Computed values

PBE run on LaB2 (space group P6/mmm, #191) finished: average volume per atom = 13.7 Å^3/atom
r2SCAN run on NiRhIr2 (space group P4/nmm, #129) finished: average volume per atom = 13.3 Å^3/atom
PBE run on YRh (space group Cmcm, #63) finished: average volume per atom = 21.4 Å^3/atom [experiment: YRh (Pm-3m): volume = 19.77 Å³/atom (diffraction)]
r2SCAN run on IrZnB (space group P4/nmm, #129) finished: average volume per atom = 11.5 Å^3/atom
PBE run on La2AlGe (space group Amm2, #38) finished: average volume per atom = 28.0 Å^3/atom
r2SCAN run on HfReSi2 (space group Pbam) finished: average volume per atom = 15.4 Å^3/atom
r2SCAN run on Sm3Sc3IrPd2 (space group P-62m, #189) finished: average volume per atom = 23.1 Å^3/atom
r2SCAN run on RbNa2BaH5 (space group Amm2, #38) finished: average volume per atom = 18.0 Å^3/atom
r2SCAN+rVV10 run on Rb2SeF6 (space group Fm-3m) finished: average volume per atom = 17.1 Å^3/atom
r2SCAN run on ThIr2B2 (space group Fddd, #70) finished: average volume per atom = 15.1 Å^3/atom
PBE run on Pt6Pb4B (space group R-3m) finished: average volume per atom = 20.4 Å^3/atom
r2SCAN+D4 run on germanium telluride (space group Pnma, #62) finished: average volume per atom = 28.2 Å^3/atom [experiment: GeTe (Fm-3m): volume = 27.16 Å³/atom (diffraction)]
r2SCAN run on Tm5Pd2Cd (space group I4/mcm, #140) finished: average volume per atom = 24.4 Å^3/atom
PBE run on La3Y (space group Pm-3m, #221) finished: average volume per atom = 35.9 Å^3/atom
HSE06+D3 run on MgBe2N2 (space group P-3m1, #164) finished: average volume per atom = 7.2 Å^3/atom [experiment: volume = 7.70 Å³/atom (diffraction)]
r2SCAN+rVV10 run on YSbF8 (space group P-1) finished: average volume per atom = 12.7 Å^3/atom